According to PBEsol+DMFT at 600 K with a fixed double counting, paramagnetic, NiFeS4 (space group P21/c) (double counting: fixed, kelvin: 600) has a maximum single-axis long-lived local moment of the paramagnetic phase from DMFT of 0.6 Bohr magnetons and a largest unscreened (instantaneous) local moment along one axis within DMFT of 1.49 Bohr magnetons.

At the r2SCAN meta-GGA level, rhombohedral Pt3Ca2O8 (space group R-3m) shows a bulk modulus B_0 of 133 GPa.

At the r2SCAN meta-GGA level, rhombohedral strontium sulphite (space group R3m) shows a formation energy of -2.2 eV per atom. When SrSO3 (phase not stated) is measured, the formation enthalpy is -1177 kJ/mol (298 K).

According to r²SCAN+U, monoclinic Fe2Mn3Li2O10 (space group Cm) has a formation energy of -1.9 eV per atom.

At the r²SCAN+U level, trigonal Mn2CeO6 (space group P-31m) shows a V/N of 11 Å³/atom.

At the GGA-PBE level, tetragonal In2Au4K (space group I4/mcm) shows a V/N of 24 Å³/atom. Experimentally, it has a volume of 22.45 Å³/atom (293 K, diffraction).

At the r²SCAN+rVV10 level, monoclinic Tl4RbCl5 (space group C2/m) shows a D_calc of 5.29 g/cm^3, a ΔE vs. competing phases of 70 meV/atom and a cohesive energy of 3.04 eV per atom.

At the GGA-PBE level, tetragonal yttrium dicarbide (space group P42/mnm) shows a formation energy of -0.1 eV per atom. In experiments on YC2 (I4/mmm), the formation enthalpy is -26 kcal/mol (298.15 K).

According to r2SCAN meta-GGA, ThMnCo4 (space group P63mc) has a max. atomic moment of 3.95 Bohr magnetons, a saturation magnetization of 1.31 T, a magnitude of the spin polarization at the Fermi level of 38 % and an energy of the lowest non-ferromagnetic order relative to the ferromagnetic state of 66 meV per magnetic atom.

According to GGA-PBE, LaRhAs (space group P63/mmc) has a formation energy of -1.1 eV per atom.

According to r2SCAN meta-GGA, Sr2LaTaO6 (space group P21/c) has a D_calc of 6.52 g/cm^3, a ΔE vs. competing phases of 5 meV/atom and a cohesive energy of 6.62 eV per atom.

At the r2SCAN meta-GGA level, rhombohedral BeNa4N2 (space group R-3m) shows a D_calc of 2.11 g/cm^3, a ΔE vs. competing phases of 91 meV/atom and a cohesive energy of 2.78 eV per atom.

According to r2SCAN meta-GGA, ScPt3B2 (space group P6/mmm) (no spin) has a calculated E_gap of 0.0 eV.

At the r2SCAN meta-GGA level, monoclinic Bi2CoLa6 (space group P21/c) shows a magnetic moment of 0.3 Bohr magnetons per atom.

According to the learned potential PET-MAD, at its own relaxed structure and not DFT's, triclinic Be2LiBO3F2 (space group P1) has an equilibrium volume V_0 from a machine-learned potential of 11.54 Å³/atom, a formation energy calculated with a machine-learned force field (MLFF) of -3.005 eV per atom and an energy above competing phases from a machine-learned potential of 86 meV/atom.

According to r2SCAN meta-GGA, LuThPt2 (space group Pmmn) has a V/N of 23 Å³/atom.